ZnGeN2 in R3m, at 12 GPa by PBEsol (remark: without LO-TO splitting) -> highest optical phonon frequency at Γ 835 cm^-1 [measured: ZnGeN2 (Pna21) at ambient pressure: highest zone-centre phonon 785.9 cm⁻¹ (single crystal, polarized micro-Raman)]
cubic BiTiO3 in Pm-3m, No. 221 by PBE (remark: without LO-TO splitting) -> highest optical phonon frequency at Γ 503 cm^-1